DFT results

[PBEsol] tetragonal TaCu8 (space group I4/mmm, no. 139): E_f = 0.1 eV per atom
[LDA] LaCoGe3 (space group I4mm): V/N = 18 Å³ per atom; vs measured: volume 18.67 Å³/atom (diffraction)
[r2SCAN] Mg2Hf2Pt4SbAs3 (space group C2), -1.6% biaxial strain in the (001) plane: unit cell dimension a = 8.551 Å, b = 12.19 Å, cell length c = 6.128 Å, crystallographic density Dx = 11.00 g/cm3, mean nearest-neighbour distance = 2.632 Å, shortest Mg nearest-neighbour distance = 2.624 Å
[r2SCAN] D022 NbAl3 (space group I4/mmm, no. 139), [100], [001] shear strain component = +1.5%: mean nearest-neighbour distance = 2.709 Å, shortest Al nearest-neighbour distance = 2.708 Å, d_max from Al to its first coordination shell = 2.900 Å
[PET-MAD-S 1.6 (machine-learned potential)] rhombohedral GaAl4N2P3 (space group R3m, no. 160), ε_biax = -1.6% in the (10-10) plane: E_strained − E_unstrained = 6.079 meV atom⁻¹, mean in-plane stress σ∥ (positive = tensile) = -3.777 GPa
[PET-OMat-S (machine-learned potential)] monoclinic CrRuBr6 (space group C2/m, no. 12) (remark: doubtful: it includes the strain energy of another functional's geometry): E_f = -0.5 eV per atom
[r2SCAN] cubic Hf4Ta4Ti7Mn (space group P-43m, no. 215): V/N = 18 Å³ per atom
[r2SCAN] orthorhombic ZnSnBi2 (space group Pmmn, no. 59): V/N = 27 Å³ per atom
[PBEsol] monoclinic AgCu2Al (space group Pm, no. 6): E_f = 0.0 eV per atom
[PBEsol] orthorhombic IrCr2SbO8 (space group Cmmm, no. 65), +1.5% [001] uniaxial strain, lateral dimensions fixed: net magnetization = 0.3 μB/atom
[r2SCAN] monoclinic In2Ga2ZnCuO8 (space group Pm, no. 6): net magnetization = 0.1 μB/atom
[r2SCAN+D3(BJ)] tetragonal MgGeO3 (space group P4mm, no. 99): V/N = 11 Å³ per atom; vs measured: MgGeO3 (C2/c): volume 10.88 Å³/atom (293 K, diffraction)
[PBEsol] hexagonal Lu2N (space group P6_3mc, no. 186): calculated energy gap = 0.0 eV
[LDA] SrS3 (space group P-421m) (remark: doubtful: it includes the strain energy of another functional's geometry): E_f = -1.2 eV per atom
[BLYP] MgCdZnTe3 (space group P63mc): V/N = 35 Å³ per atom
[HSE06] trigonal RhSn4 (space group P3_121, no. 152), at 0.5 gigapascals: calculated energy gap = 0.0 eV
[r2SCAN] RbKIn2P2O (space group I4mm): E_f = -0.7 eV per atom
[r2SCAN+SOC] monoclinic TiNb4 (space group C2/m, no. 12): V/N = 18 Å³ per atom
[PBEsol] monoclinic In3Al2GaN5As (space group Cm, no. 8), -1.5% [010] uniaxial strain, lateral dimensions fixed: mean density of states in a window of roughly ±0.4 eV centred on EF = 0.099 states/eV per atom, E_strained − E_unstrained = 2.285 meV atom⁻¹, axial stress under uniaxial loading (tensile positive) = -3.120 GPa
[PBEsol+SOC] trigonal Ir2Ni (space group P-3m1, no. 164): mean density of states in a window of roughly ±0.2 eV centred on EF = 1.330 states/eV per atom, mean magnitude of the group velocity on the Fermi surface = 3.627 10⁵ m/s
[HSEsol] orthorhombic NbRh (space group Pmma, no. 51): mean density of states in a window of roughly ±0.4 eV centred on EF = 0.688 states/eV per atom
[PET-OMat-S (machine-learned potential)] orthorhombic RuIrO4 (space group Cmmm, no. 65): V/N = 11 Å³ per atom
[r2SCAN] orthorhombic SrPd5Ge2 (space group Immm, no. 71), at 9 gigapascals: mean density of states in a window of roughly ±0.2 eV centred on EF = 0.369 states/eV per atom
[r2SCAN] monoclinic K4CdZnSn2 (space group Cm, no. 8): V/N = 37 Å³ per atom
[r2SCAN] orthorhombic CaAg2 (space group Imma, no. 74), ε_biax = -2% in the (001) plane (remark: doubtful: the k-mesh, or the interpolation on it, may be too coarse): mean density of states in a window of roughly ±0.2 eV centred on EF = 0.350 states/eV per atom
[r2SCAN] monoclinic CaBiSe2Br (space group C2/m, no. 12), ε_biax = -1.5% in the (001) plane: V/N = 30 Å³ per atom
[PBEsol] trigonal TaWNb2S8 (space group P3m1, no. 156): mean density of states in a window of roughly ±0.4 eV centred on EF = 0.516 states/eV per atom
[PBEsol] trigonal Fe2Ni3Ge (space group P-3m1, no. 164), at 3 gigapascals: mean density of states in a window of roughly ±0.4 eV centred on EF = 0.852 states/eV per atom, degree of spin polarisation around EF = -36.55 %, largest local spin magnetic moment μ_spin = 2.642 Bohr magnetons
[PBEsol] monoclinic FeCu2 (space group P2_1/m, no. 11) (remark: not the ground state): unit cell dimension a = 3.622 Å, b = 3.581 Å, cell length c = 5.554 Å, crystallographic density Dx = 8.917 g/cm3, mean nearest-neighbour distance = 2.487 Å, β (conventional cell) = 109.0 °
[HSE06] Cs2TeI6 (space group Fm-3m): calculated Eg^dir = 2.227 eV
[SevenNet-l3i5 (machine-learned potential)] tetragonal Ag8Fe (space group I4/mmm, no. 139) (remark: not the ground state): V/N = 18 Å³ per atom
[PET-OMAD-S (machine-learned potential)] Cu2Al3 (space group P-3m1), +1.6% uniaxial strain along [1-100]: E_strained − E_unstrained = 1.048 meV atom⁻¹, axial stress under uniaxial loading (tensile positive) = 1.381 GPa